Simulation summary

Q: What does r²SCAN give for orthorhombic calcium stannate?
A: The elastic modulus C33 is 265 GPa, the elastic modulus C44 is 80.7 GPa and the elastic modulus C66 is 99.4 GPa.

Q: What does r²SCAN0 give for GdCOB [#8]?
A: The elastic modulus C33 is 174 GPa, the elastic modulus C44 is 31.0 GPa and the elastic modulus C66 is 55.7 GPa.

Task: estimate the HSE06+D3 result for neodymium phosphate [#14].
Answer: elastic modulus C33 215 GPa, elastic modulus C44 60.6 GPa and elastic modulus C66 56.3 GPa

In experiments on BeO (P63mc), the C33 is 491.6 GPa (wurtzite, single crystal, 298 K, adiabatic), the C44 is 153 GPa (bromellite, 298 K) and the C66 is 152 GPa (single crystal).
Q: What does AM05 give for bromellite (beryllium oxide)?
A: The elastic modulus C33 is 469 GPa, the elastic modulus C44 is 136 GPa and the elastic modulus C66 is 156 GPa.

Task: estimate the HSE result for gamma-Ni31Si12.
Answer: elastic modulus C33 298 GPa, elastic modulus C44 64.9 GPa and elastic modulus C66 69.2 GPa

Q: What does r²SCAN0 give for orthorhombic zinc monoantimonide [#61]?
A: The elastic modulus C33 is 106 GPa, the elastic modulus C44 is 25.4 GPa and the elastic modulus C66 is 41.6 GPa.

Task: estimate the HSE06+D3 result for NaCaB5O6(OH)6·5H2O [P-1].
Answer: elastic modulus C33 70.4 GPa, elastic modulus C44 19.5 GPa and elastic modulus C66 14.3 GPa

Experiment gives NiAl (Pm-3m) a C44 of 116 GPa.
Task: estimate the r²SCAN+rVV10 result for B2 NiAl [Pm-3m].
Answer: elastic modulus C33 238 GPa, elastic modulus C44 139 GPa and elastic modulus C66 139 GPa

Experiment gives NiO (Fm-3m) a C44 of 110 GPa.
Q: What does RPBE give for cubic nickel oxide?
A: The elastic modulus C33 is 300 GPa, the elastic modulus C44 is 58.7 GPa and the elastic modulus C66 is 58.7 GPa.

Task: estimate the GGA-PBE result for beta-HfB2O5.
Answer: elastic modulus C33 422 GPa, elastic modulus C44 145 GPa and elastic modulus C66 119 GPa

In the lab, KZnF3 (Pm-3m) shows a C44 of 38.1 GPa.
Q: What does r²SCAN give for perovskite KZnF3 [Pm-3m]?
A: The elastic modulus C33 is 144 GPa, the elastic modulus C44 is 36.9 GPa and the elastic modulus C66 is 36.9 GPa.

Task: estimate the SCAN result for Li2GeO3 [Cmc21].
Answer: elastic modulus C33 145 GPa, elastic modulus C44 55.5 GPa and elastic modulus C66 37.8 GPa

Q: What does PBE0 give for alpha-titanium silicon carbide?
A: The elastic modulus C33 is 402 GPa, the elastic modulus C44 is 174 GPa and the elastic modulus C66 is 159 GPa.

Experiment gives GaSb (F-43m) a C44 of 43.22 GPa (single crystal, 300 K).
Q: What does r²SCAN give for zinc blende gallium antimonide [#216]?
A: The elastic modulus C33 is 85.9 GPa, the elastic modulus C44 is 43.6 GPa and the elastic modulus C66 is 43.6 GPa.

Measurements on Ca3Cr2Si3O12 (Ia-3d) find a C44 of 84 GPa (uvarovite, garnet, single crystal, 298 K).
Task: estimate the optB86b-vdW result for Ca3Cr2Si3O12 [#230].
Answer: elastic modulus C33 293 GPa, elastic modulus C44 79.7 GPa and elastic modulus C66 79.7 GPa

Measurements on WSi2 (I4/mmm) find a C33 of 552.3 GPa, a C44 of 211.6 GPa and a C66 of 217.5 GPa.
Q: What does PBE0 give for tetragonal tungsten disilicide [#139]?
A: The elastic modulus C33 is 608 GPa, the elastic modulus C44 is 232 GPa and the elastic modulus C66 is 225 GPa.